crystal & symmetry & method & magnetization M [μ_B/atom] & measured \\
\hline
NpBa4S6 & #167 & r2SCAN+rVV10 & 0.27 & - \\
Na4Fe3AlO8 & P1 & r2SCAN+U & 0.00 & - \\
Cu2MnAlTe4 & I-42m & r2SCAN+rVV10 & 0.50 & - \\
Pt7Ru & #225 & r²SCAN & 0.00 & - \\
NiCo & #187 & r²SCAN & 1.28 & NiCo (alloy, Fm-3m): saturation moment per atom 1.235 μB (magnetic induction) \\
Ba6Ni7F26 & Immm & r2SCAN+U & 0.05 & - \\
LaCoZn3 & P21/m & r²SCAN & 0.31 & - \\
Bi2GdO4F & #123 & r²SCAN & 0.00 & - \\
CuYO3 & #185 & r²SCAN & 0.00 & - \\
PuRaO4 & #57 & r2SCAN+U & 0.33 & - \\
PuNaCl6 & #225 & r2SCAN+U & 0.00 & - \\
GaCo2Zr2 & #15 & r²SCAN & 0.00 & - \\
CrMo3 & #225 & r²SCAN & 0.08 & - \\
N2H8NaFeF6 & #225 & r2SCAN+U & 0.00 & - \\
PuCeSr2N4 & #10 & r²SCAN & 0.00 & - \\
Pt3Co & #25 & r²SCAN & 0.80 & Co0.25Pt0.75 (Pm-3m): saturation moment per atom 0.61 μB \\
SrY(BO3)2 & C2/c & r²SCAN & 0.10 & - \\
Ni2GeSe3 & #9 & r²SCAN & 0.00 & - \\
InCo5 & #65 & r²SCAN & 1.56 & - \\
InBa4O2 & #46 & r2SCAN+rVV10 & 0.00 & - \\
La5Si2Sb2 & #64 & r2SCAN+rVV10 & 0.23 & - \\
Mg2YCa2 & #65 & r²SCAN & 0.07 & - \\
Ga2IrSc6 & #71 & r²SCAN & 0.03 & - \\
Ru3MnHf4 & #123 & r²SCAN & 0.03 & - \\
Mn5CoSe12 & #12 & r2SCAN+rVV10 & 0.80 & - \\
Ga2YBa3O8 & #12 & r²SCAN & 0.07 & - \\
NpTl5Se4 & #12 & r2SCAN+rVV10 & 0.40 & - \\
Ta2EuRa3O9 & #164 & r²SCAN & 0.47 & - \\
CeCsGeSe4 & #4 & r2SCAN+rVV10 & 0.14 & - \\
Ca2Mn2C2N & C2/m & r²SCAN & 0.00 & - \\
SnPt2Gd & #194 & r²SCAN & 1.80 & - \\
NpCaKBr6 & #163 & r2SCAN+rVV10 & 0.00 & - \\